Calculations on Ge1 Pb3 S2 Se1 Te1 (space group I4mm) with HSE06 yield a calculated minimum direct band gap of 0.529 eV.
With MACE-MPA-0 (machine-learned potential), we obtain for Ca1 Pt3 Sc2 (space group P4/mmm) (-1.5% uniaxial strain along [001]) a strain energy per atom of 1.369 meV atom⁻¹ and a uniaxial normal stress (compression negative) of -1.507 GPa.
Calculations on La3NbO7 (space group Pnma) (-2.4% biaxial strain in the (100) plane) with GW (G0W0 from r²SCAN) yield a calculated minimum direct band gap of 4.619 eV.
Calculations on Cs2 F6 Si1 (space group Fm-3m) (+2% biaxial strain in the (111) plane, other dimensions held) with sX-LDA yield a calculated minimum direct band gap of 9.095 eV.
With PBEsol, we obtain for Cs1 F6 Fe1 (space group R-3m) (remark: doubtful: two programs disagree under PBEsol) a Poisson's ratio (Hill) of 0.328.
With MACE-MPA-0 (machine-learned potential), we obtain for Zn2SnAs3 (space group Cm) (remark: without LO-TO splitting) an ω<sub>max</sub>(Γ) of 222 1/cm.
With r2SCAN, we obtain for Bi1 O2 (space group C2/c) (+2% biaxial strain in the (001) plane) a V/N of 14.6 A^3/atom. As measured, unstrained Bi1 O2 (C2/c) has a volume of 13.98 Å³/atom (diffraction).
With r2SCAN, we obtain for Ta2 W3 (space group I4/mmm) a D(E) averaged from about 0.2 eV below to about 0.2 eV above E<sub>F</sub> of 0.501 states/eV per atom, an isotropic shear modulus μ (Hill approximation) of 106.6 GPa, an E<sub>VRH</sub> of 282.7 GPa, a C<sub>11</sub> of 450.8 GPa, a C<sub>12</sub> of 178.2 GPa and a C<sub>13</sub> of 186.0 GPa. In the lab, Ta0.4W0.6 (alloy, Im-3m) shows a Young's modulus of 290 GPa (polycrystal, powder metallurgy, read from smoothed curve).
Calculations on Co2 Nb1 Sn1 (space group Fm-3m) with PBEsol yield a D(E) averaged from about 0.2 eV below to about 0.2 eV above E<sub>F</sub> of 1.236 states/eV per atom, an average Fermi velocity of 1.638 10⁵ m/s, a DOS spin polarization near E<sub>F</sub> of -62.73 % and a maximum local spin moment of 0.798 μB.
With sX-LDA, we obtain for BaIr2BAs (space group I4mm) a D(E) averaged from about 0.2 eV below to about 0.2 eV above E<sub>F</sub> of 0.252 states/eV per atom.
With HSE06, we obtain for Cd3HgS4 (space group Amm2) a calculated minimum direct band gap of 1.581 eV.
With SevenNet-l3i5 (machine-learned potential), we obtain for CrMoCN (space group P3m1) (+2% biaxial strain in the (0001) plane, other dimensions held) a strain energy per atom of 20.69 meV atom⁻¹ and an average in-plane normal stress (+ tensile, − compressive) of 15.85 GPa.
With r2SCAN, we obtain for Fe3Rh (space group Fm-3m) a net magnetic moment μ of 2.40 Bohr magnetons per atom. When Fe0.75Rh0.25 (alloy) is measured, the saturation moment per atom is 2.39 μB (0 K).
With r2SCAN, we obtain for Al1 Ga3 O8 Zn2 (space group R-3m) (+1.8% shear strain between [1-100] and [0001]) a strain energy per atom of 0.952 meV atom⁻¹ and a shear component of the stress tensor of 1.511 GPa.
With HSE06, we obtain for Nb3Ru6AlAg2 (space group Immm) a calculated band-gap energy of 0.00 eV.
With PBEsol, we obtain for Mn5Fe2Ni3 (space group P4/mmm) an enthalpy of formation of 0.09 eV atom⁻¹.